First-principles data

r2SCAN+SOC run on ThPt4Ge12 [Im-3] finished: density of states within about 0.4 eV of the Fermi level = 0.433 states/eV per atom
r2SCAN+rVV10 run on V2MnBr6 [C2/m] (remark: not the ground state) finished: largest spin moment on one atom = 4.618 μB
DFT-r2SCAN run on Ti2NbAl9 [Immm] finished: calculated band gap = 0.0 eV
DFT-PBEsol run on copper sulphate, neutral missing Cu atom in a sheet, 24-atom host supercell finished: net spin moment of the cell = 1 μB, largest spin moment on one atom = 0.547 μB
DFT-PBEsol run on chalcopyrite copper indium sulfide, vanadium-on-In substitution, on 1 of 8 sublattice sites finished: net spin moment of the cell = 2 μB, largest spin moment on one atom = 1.668 μB
DFT-PBEsol run on CsSrTeF [P4/nmm] finished: elastic Debye temperature = 143.2 K
DFT-PBEsol run on Co3Pt4Ni2 [C2/m] finished: lowest optical phonon at the zone centre (negative if imaginary) = 89.99 cm⁻¹
TM run on ordered In0.5Ga1.5NAs [P3m1], (11-20) surface plane, 7.2 Å thick (remark: doubtful: it includes the strain energy of another functional's geometry) finished: surface energy = 0.1 J/m2
mBEEF run on MgY2 [P4/mmm], (110) surface plane, 10.3 Å thick (remark: doubtful: it includes the strain energy of another functional's geometry) finished: surface energy = 0.9 J/m2
DD-RSH-CAM run on SrBi2Al2O7 [R32], Pb-on-Bi substitution, on 1 of 8 sublattice sites (remark: doubtful) finished: calculated widest gap near the Fermi level = 3.283 eV
DFT-PBEsol run on BaMg5Ga2 [Immm], neutral missing Ba atom, 32-atom supercell, referenced to the pure elements finished: formation energy = 3.1 eV
DFT-HSE06 run on CaLa2Pd2 [P4/mbm], neutral missing Ca atom, 30-atom host supercell finished: density of states within about 0.4 eV of the Fermi level = 0.674 states/eV per atom
r2SCAN+SOC run on Ti4P3 [I-43d], Se-on-P substitution, on 1 of 12 sublattice sites finished: density of states within about 0.4 eV of the Fermi level = 0.691 states/eV per atom
optPBE-vdW run on IrCo2Ga [F-43m], Mn substituting for Co (next to 4 Co and 4 Ir), 1 in 16 (remark: doubtful) finished: net spin moment of the cell = 26.45 μB
DFT-PBEsol run on Cd2V2O7 [C2/m] finished: bulk modulus = 93 GPa
DFT-r2SCAN run on magnesium aluminum oxide [I41/amd], Cr-on-Mg substitution, on 1 of 4 sublattice sites finished: net spin moment of the cell = 4 μB, largest spin moment on one atom = 3.660 μB
r2SCAN+rVV10 run on Pd5Sn [R32], neutral H interstitial, 24-site supercell, μ_Sn at the Sn-rich limit finished: formation energy = 0.0 eV
DFT-HSE06 run on Zr6Mn7 [R-3m], (10-11) surface plane, 8.4 Å thick (remark: doubtful: the cells may be in different spin or electronic states, so their differences needn't come from the stated change) finished: work function = 3.4 eV
DFT-r2SCAN run on ordered Zn0.375Cd0.625S [Pm] finished: mean electron effective mass = 0.17 m_e
DFT-r2SCAN run on CoNi, (001) film, about 8 Å thick ({10-11} on the underlying hexagonal axes), with Mn for the outermost Co finished: net magnetic moment = 1.8 μB/atom
DFT-r2SCAN run on AgCu [Cmmm], (001) surface plane, 4.1 Å thick finished: mean distance to the nearest neighbour = 2.549 Å, distance between the film's outermost nuclei = 2.865 Å, shortest distance between two atoms = 2.408 Å
DFT-r2SCAN run on LaAu3In4 [P4/mmm], Pt-on-Au substitution (5-fold site), on 1 of 12 sublattice sites finished: density of states within about 0.4 eV of the Fermi level = 0.416 states/eV per atom
TM run on MgZn5O6 [C2/m], neutral Mg-on-Zn antisite (site 1 of 3), 36-atom cell, from the pure elements (remark: doubtful: it includes the strain energy of another functional's geometry) finished: formation energy = -2.9 eV
PET-MAD-S 1.6+D3(BJ) (machine-learned potential) run on BaSr3S4 [P4/mmm] finished: lowest optical phonon at the zone centre (negative if imaginary) = 56.14 cm⁻¹
PET-OMat-S (machine-learned potential) run on TiAu2Cu [P4/mmm] finished: bulk modulus = 139 GPa
DFT-HSE06 run on barium titanium oxide [C2/m] finished: formation energy = -3.2 eV/atom; vs experiment: BaTiO3 (P4mm): formation enthalpy = -1653 kJ/mol (298 K)
sX-LDA run on monoclinic fergusonite lutetium niobate, (110) surface plane, 14.0 Å thick finished: ionization energy = 6.8 eV
SG4 run on Ba2Ir3O8 [C2/m], (110) surface plane, 11.1 Å thick finished: work function = 3.3 eV
DFT-PBEsol run on CaZnGa3 [I-4m2] (remark: without LO-TO splitting) finished: highest zone-center phonon frequency = 248 cm-1
N12 run on strontium tellurate [C2/c], (001) surface plane, 6.2 Å thick finished: electron affinity = 4.6 eV
r2SCAN+D3(BJ) run on titanium trisulfide [P21/m], Y-on-Ti substitution, on 1 of 8 sublattice sites finished: calculated widest gap near the Fermi level = 0.665 eV, calculated gap between filled and empty levels = 0.000 eV; vs experiment: TiS3 (P21/m): optical gap = 1.07 eV (at an unstated temperature, from the photocurrent's spectrum, on interconnected ribbons)
DFT-r2SCAN run on aluminium niobate [C2/c], (010) surface plane, 5.0 Å thick finished: calculated smallest direct gap = 3.806 eV